Computed values

GGA-PBE run on ordered NiGe0.25Si0.75 (R3), (0001) biaxial strain, ε = -1% finished: lattice parameter along the a axis = 6.370 Å, cell parameter along the c axis = 8.105 Å, density ρ = 6.851 g/cc, average nearest-neighbour interatomic distance = 2.377 Å, distance from nickel to the closest atom in its first coordination shell = 2.352 Å, longest Ni–X distance (X = first-shell neighbor) = 2.888 Å
r²SCAN run on AgScSe2 (P212121), lattice fixed to that of LuAgSe2 finished: CBM effective mass = 1.84 m_e
GGA-PBE run on Cr2Ge6Ti (C222), (001) biaxial strain, ε = -1.5% finished: lattice parameter along the a axis = 4.755 Å, unit cell dimension b = 8.187 Å, cell parameter along the c axis = 6.717 Å, density ρ = 7.464 g/cc, average nearest-neighbour interatomic distance = 2.592 Å, distance from germanium to the closest atom in its first coordination shell = 2.567 Å
HSE run on zinc(II) oxide, freestanding sheet finished: EA = 3.02 eV
LDA run on cubic BZO (Pm-3m), (001) biaxial strain, ε = -1.5% (remark: without LO-TO splitting) finished: top zone-centre optical mode = 577 1/cm; vs measured: unstrained BaZrO3 (cubic perovskite, Pm-3m): highest zone-centre phonon 516 cm⁻¹ (single crystal, infrared reflectivity with Kramers-Kronig analysis)
rev-vdW-DF2 run on MoVS4 (P-6m2), +0.5% biaxial strain in the (0001) plane finished: magnetic moment per atom = 0.12 μB/atom
SCAN run on Pb3SeTe2 (C2/m) finished: calculated bandgap energy = 0.76 eV
r²SCAN run on AgTiCo6C2 (P4/mmm) finished: density of states within about 0.2 eV of the Fermi energy = 0.451 states/eV per atom, spin polarization near the Fermi level = -18.09 %, max. atomic spin moment ms = 1.581 μ_B
PBEsol+D3(BJ) run on ordered In0.5Ga0.5Se (R3m) finished: cell volume per atom = 25.0 A^3/atom
MACE-MPA-0 (machine-learned potential) run on O4S2SnSr2Zr (I4/m) finished: ΔEf = -2.26 eV atom⁻¹
LDA run on lithium niobite (P63/mmc) finished: hole effective mass (harmonic mean over directions) = 0.638 m_e
GGA-PBE run on ordered Ba0.5Ca0.5ZrO3 (P4/mmm) finished: calculated minimum direct band gap = 3.276 eV
GGA-PBEsol run on AlO3V (R-3), (0001) biaxial strain, ε = -3% finished: magnetic moment per atom = 0.20 μB/atom
GGA-PBE run on C5Ti4W (R-3m), [0001] axis strained uniaxially by -1% finished: density of states within about 0.2 eV of the Fermi energy = 0.250 states/eV per atom
CHGNet 0.3.0 (machine-learned potential) run on SrBaHf2O6 (P4/mmm), +1.6% biaxial strain in the (110) plane, other dimensions held finished: strain energy per atom = 8.157 meV per atom, ⟨σ∥⟩ (tension positive) = 5.382 GPa
revTPSS run on Co4Pt3Pd (Pmmm) finished: magnetic moment per atom = 1.13 μB/atom
SevenNet-0+D3(BJ) (machine-learned potential) run on BC2N (Pmm2), (100) biaxial strain, ε = -0.75% finished: wavenumber of the lowest-lying optical phonon at the Brillouin zone centre (negative if imaginary) = 628.2 1/cm
GW (G0W0@PBE) run on NaGaF4 (R-3m) finished: calculated bandgap energy = 8.22 eV
PBE+D3 run on ordered Sn0.75Si0.25C (P-43m) (remark: without LO-TO splitting) finished: top zone-centre optical mode = 672 1/cm
PET-OMAD-S (machine-learned potential) run on AgLaPb5 (P4/mmm), (001) biaxial strain, ε = -0.75% finished: cell volume per atom = 28.9 A^3/atom
GGA-PBE run on In2N7Sc5 (I4/mmm), [001] axis strained uniaxially by +1.5% finished: calculated minimum direct band gap = 0.269 eV
GFN1-xTB (tight binding) run on ordered WSe1.75Te0.25 (P3m1), (0001) biaxial strain, ε = +3% (remark: doubtful) finished: CBM effective mass = 0.74 m_e
optB88-vdW run on S2Se2SnTi (P2/m), (100)-plane biaxial strain: -3%, cell clamped out of plane finished: density of states within about 0.2 eV of the Fermi energy = 0.244 states/eV per atom, strain energy per atom = 19.53 meV per atom, ⟨σ∥⟩ (tension positive) = -4.735 GPa
r²SCAN run on lanthanum aluminum germanide (I41md) finished: density of states within about 0.2 eV of the Fermi energy = 0.188 states/eV per atom